formula, symmetry, system, functional, result, experiment
sphalerite (ZnS), -, pressure: 3 GPa, PBEsol on HSE06 bands + spin-orbit coupling, "isotropically averaged electron mobility μe at room temperature 483.9 cm² V⁻¹ s⁻¹; 300 K hole mobility μp, avg. over crystal directions 55.48 cm² V⁻¹ s⁻¹", "ZnS (cubic, F-43m) at ambient pressure: hole mobility = 0.001 m²/(V s), or 10 cm²/(V s) (298 K); ZnS (sphalerite, F-43m) at ambient pressure: electron mobility = 180 cm²/(V s) (298 K)"
MgO, Fm-3m, -, PBEsol on HSE06 bands + spin-orbit coupling, isotropically averaged electron mobility μe at room temperature 303.1 cm² V⁻¹ s⁻¹, "electron mobility = 10 cm²/(V s) (rocksalt, 300 K, Hall mobility)"
zinc-blende ZnTe, -, pressure: 3 GPa, PBEsol on HSE06 bands + spin-orbit coupling, "isotropically averaged electron mobility μe at room temperature 1574 cm² V⁻¹ s⁻¹; 300 K hole mobility μp, avg. over crystal directions 218.2 cm² V⁻¹ s⁻¹", "ZnTe (F-43m) at ambient pressure: electron mobility = 340 cm²/(V s) (298 K); ZnTe (zinc blende, F-43m) at ambient pressure: hole mobility = 100 cm²/(V s) (approximate)"
zinc-blende AlAs, -, -, PBEsol on HSE06 bands + spin-orbit coupling, "isotropically averaged electron mobility μe at room temperature 457.4 cm² V⁻¹ s⁻¹; μe along the stress axis at room temperature 457.4 cm² V⁻¹ s⁻¹; μn (⊥ stress, avg., 300 K) 457.4 cm² V⁻¹ s⁻¹; 300 K hole mobility μp, avg. over crystal directions 187.0 cm² V⁻¹ s⁻¹; 300 K mobility of holes in the loading direction 187.0 cm² V⁻¹ s⁻¹; average hole mobility perpendicular to the stress at room temperature 187.0 cm² V⁻¹ s⁻¹", "electron mobility = 280 cm²/(V s) (300 K, weak doping limit), hole mobility = 200 cm²/(V s) (zincblende, 300 K, intrinsic)"
rutile GeO2, -, -0.75% equibiaxial strain in (001), PBEsol on HSE06 bands + spin-orbit coupling, isotropically averaged electron mobility μe at room temperature 408.4 cm² V⁻¹ s⁻¹; electron mobility at room temperature averaged over directions in the strained plane 357.1 cm² V⁻¹ s⁻¹; out-of-plane component of the electron mobility μn under in-plane strain (300 K) 510.9 cm² V⁻¹ s⁻¹, -
beryllium telluride BeTe, F-43m, -, PBEsol on HSE06 bands + spin-orbit coupling, "isotropically averaged electron mobility μe at room temperature 458.6 cm² V⁻¹ s⁻¹; μe along the stress axis at room temperature 458.6 cm² V⁻¹ s⁻¹; μn (⊥ stress, avg., 300 K) 458.6 cm² V⁻¹ s⁻¹; 300 K hole mobility μp, avg. over crystal directions 619.5 cm² V⁻¹ s⁻¹; 300 K mobility of holes in the loading direction 619.5 cm² V⁻¹ s⁻¹; average hole mobility perpendicular to the stress at room temperature 619.5 cm² V⁻¹ s⁻¹", "hole mobility = 20 cm²/(V s) (zincblende, 298 K)"
strontium magnesium nitride SrMg2N2, P-3m1, -0.8% equibiaxial strain in (0001), PBEsol on HSE06 bands + spin-orbit coupling, isotropically averaged electron mobility μe at room temperature 192.6 cm² V⁻¹ s⁻¹; electron mobility at room temperature averaged over directions in the strained plane 181.6 cm² V⁻¹ s⁻¹; out-of-plane component of the electron mobility μn under in-plane strain (300 K) 214.7 cm² V⁻¹ s⁻¹, -